{"formula": "W3HfS8", "sg": "P-6m2", "case": "-2% biaxial strain in the (0001) plane", "xc": "PBE+D3(BJ)", "calculated band gap [eV]": 0.00}
{"formula": "TiSnAs2Te2", "sg": "Imm2", "xc": "optB88-vdW", "calculated band gap [eV]": 0.00}
{"formula": "CeO₂", "sg": "#136", "xc": "PBE", "calculated band gap [eV]": 2.25, "expt.": "CeO2 (fluorite, Fm-3m): band gap = 3.23 eV (diffuse reflectance)"}
{"formula": "Na₂ZnS₂", "sg": "#72", "xc": "PBEsol", "calculated band gap [eV]": 2.25}
{"formula": "Mo₂SeTe₃", "sg": "#156", "case": "-0.8% [0001] uniaxial strain", "xc": "GLLB-SC", "calculated band gap [eV]": 0.90}
{"formula": "dolomite-type SrB2SnO6", "sg": "R-3", "case": "+2% biaxial strain in the (0001) plane", "xc": "HSE06@PBE", "calculated band gap [eV]": 5.21}
{"formula": "inverse perovskite Ba3PbO", "sg": "Pm-3m", "case": "-2.4% biaxial strain in the (001) plane", "xc": "PBEsol", "calculated band gap [eV]": 0.00}
{"formula": "CdAgPO4", "sg": "Cmcm", "case": "-1% biaxial strain in the (001) plane", "xc": "HSE06@PBE", "calculated band gap [eV]": 2.79}
{"formula": "GeSe2", "sg": "Fdd2", "xc": "HSE06", "calculated band gap [eV]": 2.47, "expt.": "GeSe2 (amorphous): optical gap = 2.25 eV"}
{"formula": "α-GaN", "case": "pressurized to 4 GPa", "xc": "GW (G₀W₀@PBE)", "calculated band gap [eV]": 3.09, "expt.": "GaN (P63mc) at ambient pressure: band gap = 3.45 eV (298 K, direct)"}
{"formula": "NaCuO", "sg": "I4/mmm", "case": "-1% biaxial strain in the (001) plane", "xc": "PBE", "calculated band gap [eV]": 1.35}
{"formula": "WMoTe₄", "sg": "#31", "xc": "HSE06", "calculated band gap [eV]": 0.00}